Crystal	Symmetry	System	Method	Calculated widest gap near the Fermi level [eV]	Calculated gap between filled and empty levels [eV]	expt.
rhombohedral Cu₂HfBr₆	R-3, No. 148	-	HSE06+D3(BJ)	2.879	2.879	-
monoclinic Bi₂AsS₂	C2/m, No. 12	Sb atom occupying a Bi lattice site (Sb_Bi) (3-fold site), 12.5% Sb doping	mBEEF	0.543	0.543	-
tetragonal Mg₂CuGaS₄	I-42m, No. 121	-	HISS	3.673	3.673	-
tetragonal Mg₂Cd₃Se₂Te₃	I-4m2, No. 119	Be atom occupying a Mg lattice site (Be_Mg), 1 in every 6 substituted	HSE	1.911	1.911	-
PbC4O4	I41/amd	neutral C vacancy (3-fold site), 36-atom cell	mBEEF	1.801	1.801	-
tetragonal Be₃ZnO₄	I-42m, No. 121	Hg atom occupying a Zn lattice site (Hg_Zn), 1 in every 4 substituted	PBEsol+D3(BJ)	2.887	2.887	-
hexagonal RbScSe₂O₆	P6₃mc, No. 186	-	DD-r2SCANH	7.786	7.786	optical gap = 4.9 eV (298 K, UV-vis diffuse reflectance)
tetragonal BaCu$_2$O$_2$	I4$_1$/amd	boron substitutional on copper, 1 out of 12	HSE	1.760	1.760	-